r2SCAN gives CaIr4Ge4 [I422, tetragonal] a ρ of 10.91 g/cm3, an energy relative to the most stable decomposition products of 271 meV/atom, a cohesive energy E_c of 5.41 eV atom⁻¹ and a total density of states (TDOS) at E_F of 0.55 per eV per atom.
r2SCAN predicts that Er2NiSb2 [P-4m2] has an O2 uptake by weight in the first reaction step of 5.0 %.
RPBE against the same mixture gives SmBi3 [Pm-3m, cubic] (compare: mixture) a RPBE formation energy with respect to the mixture of competing phases of 81 meV/atom.
HSE06 gives TlAuI2 [C2/m, monoclinic] a formation energy per atom of -0.45 eV atom⁻¹.
r2SCAN0 predicts that NaCaBe2F7 [Pna21] has a formation energy per atom of -3.72 eV atom⁻¹.
r2SCAN+rVV10 gives Bi2Sc2Hf3S12 [P1, triclinic] a ρ of 5.27 g/cm3 and a cohesive energy E_c of 5.22 eV atom⁻¹.
r2SCAN+U predicts that Cr3NbO8 [P21/c] has a ρ of 5.13 g/cm3 and a total density of states (TDOS) at E_F of 0.241 per eV per atom.
r2SCAN+U predicts that CrVBO7 [P1, triclinic] has a ρ of 2.57 g/cm3 and an energy relative to the most stable decomposition products of 38 meV/atom.
HSE06 gives α-GeSe [Pnma] a calculated band gap of 1.16 eV. Experimentally, GeSe (Pnma) has a band gap of 1.0 eV (single crystal, optical absorption).
r2SCAN gives Li4Ta2S7 [C2/m, monoclinic] a volume per atom of 19.3 Å3/atom.
r2SCAN+rVV10 predicts that RbBr7 [Cm, monoclinic] has a net spin moment of 0.00 μB/atom.
r2SCAN predicts that Re3Be2Si4 [C2, monoclinic] has a formation energy per atom of -0.40 eV atom⁻¹.